{"compound": "monoclinic tungstic oxide", "space_group": "P21/c", "measured": "volume = 13.24 Å³/atom (diffraction)", "method": "r2SCAN+U", "V/N [Å³/atom]": 13}
{"compound": "Cu5S3", "space_group": "C2/m", "system": "no spin", "method": "r2SCAN", "V/N [Å³/atom]": 16}
{"compound": "In2Ir", "space_group": "Fddd", "method": "r2SCAN", "V/N [Å³/atom]": 20}
{"compound": "AlGaNi2", "space_group": "Fm-3m", "method": "r2SCAN", "V/N [Å³/atom]": 12}